GGA-PBE gives PbZnSSe (space group P63mc) an E_form of -0.54 eV atom⁻¹. PET-OMat-S+D3(BJ) (machine-learned potential) gives an ultrathin sheet of W2MoS6 (space group Cm) (1L) an E_form of -0.88 eV atom⁻¹. SevenNet-l3i5 (machine-learned potential) gives BaPb3S4O12 (space group Pm) an E_form of -1.53 eV atom⁻¹. WC gives ordered Na0.5Li0.5Ta0.5Nb0.5S3 (space group R3) (remark: doubtful: it includes the strain energy of another functional's geometry) an E_form of -0.96 eV atom⁻¹. r²SCAN gives Ta2ZrN3 (space group P-62m) an E_form of -1.43 eV atom⁻¹. PBE+D3(BJ) predicts that a sheet of NbSSe (space group P-3m1) (1 layer) has an E_form of -0.91 eV atom⁻¹. Experiment gives YAs (Fm-3m) a formation enthalpy of -324 kJ/mol (298 K, thermochemical tables). SevenNet-l3i5 (machine-learned potential) gives rock-salt YAs (space group Fm-3m) an E_form of -1.56 eV atom⁻¹. GGA-PBEsol predicts that LaLuO3 (space group P21/m) (remark: doubtful: it includes the strain energy of another functional's geometry) has an E_form of -3.47 eV atom⁻¹.